First-principles data

Cs2S4SrZn2 (space group C2/m, no. 12) by PBEsol0 => calculated minimum direct band gap 3.976 eV
AlRh2NiC (space group P4/mmm) by HISS => second-order elastic constant C33 398.7 GPa, second-order elastic constant C44 35.73 GPa, νH 0.355, polycrystalline longitudinal sound velocity 6.546 km/s, transverse elastic wave velocity in the polycrystal 3.106 km/s, Debye temperature (elastic) 457.6 K
Zr2Nb (space group Cmcm) by HSE => density of states N(E) averaged over approximately EF ± 0.4 eV 0.892 states/eV per atom
IrTa2Ti3 (space group R-3m, no. 166) by SevenNet-0 (machine-learned potential) => second-order elastic constant C44 42.13 GPa, νH 0.409, polycrystalline longitudinal sound velocity 4.253 km/s, transverse elastic wave velocity in the polycrystal 1.671 km/s, Debye temperature (elastic) 218.7 K
ordered Hf0.5Ti0.5Ge0.5Si1.5 (space group C2, no. 5) by HISS => density of states N(E) averaged over approximately EF ± 0.2 eV 0.259 states/eV per atom
O4PbZn2 (space group Fd-3m, no. 227) by HSEsol+SOC => calculated minimum direct band gap 1.128 eV
GaNV3 (space group Cmcm, no. 63) by GGA-PBEsol => density of states N(E) averaged over approximately EF ± 0.4 eV 0.782 states/eV per atom, maximum phonon frequency at Γ (simulation cell) 658.7 1/cm
AlMg2NO2 (space group Cmc21, no. 36) by GGA-PBEsol => static εr 7.2
Cu3InO6Y2 (space group C2/m, no. 12) by MACE-MPA-0 (machine-learned potential) => volume per atom 15.5 A^3/atom
ordered CdSe0.5Te0.5 (space group Pmmn, no. 59) by r²SCAN => density ρ 7.007 g/cc, nearest-neighbor distance averaged over all atoms 2.865 Å, cell length a 4.132 Å, length of lattice vector b 5.909 Å, cell length c 8.374 Å, mean distance d_avg of the 6 nearest atoms from the Cd site 2.948 Å
Na2AgBi (space group Cmcm) by GGA-PBEsol => lowest Γ-point phonon frequency excluding acoustic modes (imaginary reported as negative) 42.97 1/cm
Ag4NiZn3 (space group P4/mmm, no. 123) by GGA-PBEsol => density of states N(E) averaged over approximately EF ± 0.2 eV 0.402 states/eV per atom
manganese tetrathiomolybdate (space group P2/m, no. 10) by LDA (remark: doubtful: it includes the strain energy of another functional's geometry) => enthalpy of mixing ΔH_mix from the R-3m end members MnS2 and MoS2 105.0 meV atom⁻¹
YCoH6 (space group R-3m) by GGA-PBEsol => incompressibility 88 GPa
ordered Hg0.5Zn0.5Se0.5S0.5 (space group Cc, no. 9), +1.2% [010] uniaxial strain by Stillinger-Weber (force field) => ΔE vs. the undeformed cell 0.842 meV atom⁻¹, σ_uniaxial (tensile > 0) 0.897 GPa
ZrTiCo2Cu2In2 (space group P-4m2) by MACE-MPA-0 (machine-learned potential) => incompressibility 139 GPa
Br5ClInRbSn (space group P1, no. 1) by HSE (remark: doubtful: the cell and its end members may not have kept one structure) => enthalpy of mixing ΔH_mix from the P312 end members RbSnInCl6 and RbSnInBr6 -1.369 meV atom⁻¹
KCuCl2 (space group I-42d), +1.5% biaxial strain in the (001) plane, other dimensions held by r2SCAN+D4 => lowest Γ-point phonon frequency excluding acoustic modes (imaginary reported as negative) 45.49 1/cm, mean clamped-ion dielectric constant 3.128, orientationally averaged refractive index in the long-wavelength limit 1.769
CdN2Si (space group I-42d, no. 122) by TPSS => volume per atom 12.0 A^3/atom
CuV (space group Pm-3m, no. 221) by PET-OMat-S (machine-learned potential) (remark: without LO-TO splitting) => highest optical phonon frequency at Γ 206 1/cm
chalcopyrite cadmium tin phosphide, sheared by +2.25% between the [001] and [100] axes by GGA-PBEsol (remark: without LO-TO splitting) => highest optical phonon frequency at Γ 340 1/cm
ZrTiO4 (space group I41md) by r²SCAN => calculated minimum direct band gap 2.913 eV [experimental value: ZrTiO4 (alloy, Pbcn): band gap = 3.65 eV (diffuse reflectance at room temperature)]
GeO8Zr3 (space group I-42m, no. 121), ε_biax = +2% in the (110) plane by rigid-ion Morse (force field) => volume per atom 11.3 A^3/atom [experimental value: unstrained GeO8Zr3 (I-42m): volume = 10.91 Å³/atom (diffraction)]
silver indium selenide (space group R-3m, no. 166), +1.5% [1-100] uniaxial strain by PET-OMAD-S (machine-learned potential) => volume per atom 21.8 A^3/atom [experimental value: unstrained AgInSe2 (I-42d): volume = 27.27 Å³/atom (diffraction)]